DFT-HSE06 gives CaSr4 [R-3m] a computed band gap of 0.00 eV. DFT (LDA) gives CuAu-I-type GaSb₀.₅As₀.₅ (-0.8% biaxial strain in the (110) plane) a computed band gap of 0.00 eV. Measurements on unstrained GaSb0.5As0.5 (alloy, F-43m) find a band gap of 0.81 eV. DFT-PBEsol predicts that ordered NiGe₀.₂₅Si₀.₇₅ [Pm] (+1.5% biaxial strain in the (001) plane) has a computed band gap of 0.00 eV. revPBE gives rhombohedral barium titanate a computed band gap of 2.81 eV. Experiment gives BaTiO3 (perovskite) a band gap of 3.2 eV (approximate, undoped). PBEsol0 predicts that In2Te5 [I4/m] has a computed band gap of 1.84 eV. HSEsol predicts that BiAuF₄ [Cmmm] has a computed band gap of 1.94 eV. DFT-PBEsol gives zirconium silicate [P2₁] (on the lattice of GeSiO4) a computed band gap of 5.05 eV. As measured, unstrained ZrSiO4 (phase not stated) has a band gap of 6.5 eV. DFT-r2SCAN gives ZrBaTe₆ [Amm2] (-3% biaxial strain in the (001) plane) a computed band gap of 0.00 eV. DFT (LDA) gives ordered Sc₀.₅Al₀.₅N [P6̄m2] a computed band gap of 1.58 eV. B3LYP predicts that ordered CdS₀.₅Te₀.₅ [P3m1] (+3% biaxial strain in the (0001) plane) has a computed band gap of 1.18 eV. DFT-PBEsol gives zirconium nitride [P6₃/mmc] (-3% biaxial strain in the (0001) plane) a computed band gap of 0.00 eV. When unstrained ZrN (phase not stated) is measured, the band gap is 0 eV (metallic, no gap). GLLB-SC gives tricalcium tungstate [R3̄] (at 16 GPa) a computed band gap of 5.94 eV. In the lab, Ca3WO6 (P21/c) at ambient pressure shows a band gap of 3.6 eV (powder, diffuse reflectance). DFT-PBEsol predicts that PbSi₂ [I4̄m2] (on the lattice of SnSi2) has a computed band gap of 0.00 eV. rVV10 predicts that SnAg₂Pd [Fm3̄m] has a computed band gap of 0.00 eV. DFT-PBE predicts that ordered Hf₀.₂Ti₀.₈N [I4/m] (-1.6% uniaxial strain along [100]) has a computed band gap of 0.00 eV. DFT-PBE gives AlScTe₂H₂ [Pmm2] (at 12 GPa) a computed band gap of 0.00 eV. DFT-HSE06 predicts that ordered HfSn₀.₅Si₀.₅O₄ [I4̄m2] has a computed band gap of 5.31 eV. SCAN predicts that PtTiSiGe [Pmn2₁] has a computed band gap of 0.00 eV. PBE0@PBE predicts that Zr₃GeO₈ [Immm] (-2% uniaxial strain along [010]) has a computed band gap of 4.65 eV. rSCAN gives Sc₂YLaO₆ [I4̄2m] (+1.5% biaxial strain in the (110) plane, other dimensions held) a computed band gap of 3.58 eV. DFT-r2SCAN gives ordered PbHf₀.₅Ti₀.₅O₃ [P4/mmm] a computed band gap of 2.02 eV. PBE+D3(BJ) gives WSSe [P3m1] a computed band gap of 0.80 eV. Measurements on WSSe (P3m1) find an optical gap of 1.89 eV (film, 1 layer, 4 K, reflectance contrast and photoluminescence). HSE06@PBE gives NaC [I41/acd] a computed band gap of 4.61 eV. HSE06@PBE predicts that sphalerite zinc telluride (+1% biaxial strain in the (001) plane) has a computed band gap of 2.13 eV. In experiments on unstrained ZnTe (sphalerite, F-43m), the band gap is 2.2 eV. DFT-r2SCAN predicts that In₂Ag₂AsF [P4mm] (at 10 GPa) has a computed band gap of 0.00 eV. RPBE gives C [Fd-3m] a computed band gap of 4.16 eV. When C (Fd-3m) is measured, the band gap is 5.45 eV (diamond, undoped). HSE06@PBE gives PtSr₂SO₆ [I4/m] a computed band gap of 2.96 eV. RPBE gives B₂SbAs [P4̄m2] a computed band gap of 0.89 eV. DFT-PBE gives ordered Hf₀.₅Zr₀.₅N [C2/m] (-3.6% uniaxial strain along [010]) a computed band gap of 0.00 eV. GW (G0W0 from PBE) gives cubic strontium titanate (started as Pmmm) a computed band gap of 3.38 eV. In experiments on SrTiO3 (Pm-3m), the band gap is 3.2 eV (bulk). DFT-PBE predicts that Cd2SSe [C2/m] (+1.5% biaxial strain in the (100) plane) has a computed band gap of 0.29 eV. DFT-PBE gives NaRb₅Se₃ [P6̄2m] a computed band gap of 1.08 eV.